Computed values

| Compound | Space group | Case | Method | Remark | Mean atomic volume [Å³/atom] | experiment |
|---|---|---|---|---|---|---|
| Y$_3$VO$_6$ | R3 | - | r2SCAN | - | 13.2 | - |
| Sr$_2$MgI$_6$ | C2/m | - | r²SCAN+D3(BJ) | - | 42.3 | - |
| Bi$_4$Zr$_3$O$_{12}$ | I4/mmm | - | r²SCAN+D3(BJ) | - | 14.1 | - |
| CePtSi | I4$_1$md | - | r²SCAN+rVV10 | - | 20.5 | - |
| AlSBr | P3m1 | - | HSE06+D3 | - | 25.5 | - |
| GaAl$_2$P$_3$ | Cc | under uniaxial strain of -2% in the [100] direction | SevenNet-0 (machine-learned potential) | - | 20.7 | - |
| AuSi6F5 | Cmcm | - | PET-MAD-S 1.6+D3(BJ) (machine-learned potential) | - | 21.4 | - |
| SrHg$_2$Ga$_2$ | P4/nmm | (110)-plane biaxial strain: -1% | PBEsol | - | 23.0 | - |
| CsZnBi | P4/nmm | - | LDA | - | 32.7 | - |
| MgLa$_2$CrO$_6$ | R$\bar{3}$ | (0001)-plane biaxial strain: +1.6% | revTPSS | - | 12.0 | - |
| Ni$_2$Al$_3$ | I4/mmm | - | SCAN+rVV10 | - | 12.3 | - |
| C$_{28}$H$_{24}$N$_2$O$_4$S$_4$ | P$\bar{1}$ | under an applied pressure of 1 GPa | r²SCAN+rVV10 | - | 9.4 | C28H24N2O4S4 (P-1) at ambient pressure: volume = 10.78 Å³/atom (296 K, diffraction) |
| ScAl$_6$GaN$_8$ | P3m1 | - | rSCAN | - | 11.0 | - |
| V$_5$RhIn$_2$ | P$\bar{4}$m2 | - | PBEsol | - | 14.7 | - |
| Ti$_2$PtNiSi$_2$ | R3m | under uniaxial strain of -1.2% in the [11$\bar{2}$0] direction | BLYP | - | 16.4 | - |
| NbW | Amm2 | under uniaxial strain of -0.8% in the [001] direction | PBEsol | - | 16.4 | - |
| Sb$_2$InSn | P4/mmm | (001)-plane biaxial strain: -3% | PBEsol | - | 26.3 | - |
| AgIn3As2S2 | P-4m2 | - | vdW-DF-C09 | - | 26.7 | - |
| RuO$_4$ | C2/c | under uniaxial strain of +0.75% in the [100] direction | MACE-MPA-0+D3(BJ) (machine-learned potential) | - | 15.6 | - |
| CsErSe2 | R-3m, No. 166 | - | PBEsol | - | 31.3 | - |
| HfCuPb | Pnma | (100)-plane biaxial strain: -2% | MACE-MPA-0 (machine-learned potential) | doubtful: it relaxed to a cell whose proportions differ from the given one's by over 8% | 19.6 | - |
| In$_2$AlGaSe$_6$ | R3m | under uniaxial strain of -0.75% in the [11$\bar{2}$0] direction | r²SCAN+D3(BJ) | - | 25.3 | - |
| CaYSe$_2$ | R$\bar{3}$m | - | LAK | - | 25.5 | - |
| La$_4$ZnAg$_2$Ga | R3m | R3m ordering, 25% unlike pairs | r2SCAN | - | 27.2 | - |
| alpha-Si$_3$N$_4$ | - | - | MACE-MPA-0 (machine-learned potential) | - | 10.6 | volume = 10.49 Å³/atom (diffraction) |
| MnCu$_2$Ga | Fm$\bar{3}$m | I4/mmm before relaxation | LDA | - | 12.1 | - |
| CaNi$_2$GeSi | P4/nmm | - | PBEsol | - | 15.3 | - |
| Co$_2$Al$_3$ | I4/mmm | under an applied pressure of 1.5 GPa | r2SCAN | - | 12.0 | - |
| Hf$_5$Cd$_4$Al | P4/mmm | (001)-plane biaxial strain: +0.5% | HSE06 | - | 20.7 | - |
| A15 Nb3Si | Pm-3n | -0.75% biaxial strain in the (001) plane | r2SCAN | - | 16.4 | unstrained Nb3Si (Pm-3m): volume = 18.79 Å³/atom (diffraction) |
| InGa$_3$As$_2$Bi$_2$ | Pmm2 | - | LDA | - | 28.0 | - |
| CaCdGe$_2$As$_4$ | P1 | - | r2SCAN | - | 25.3 | - |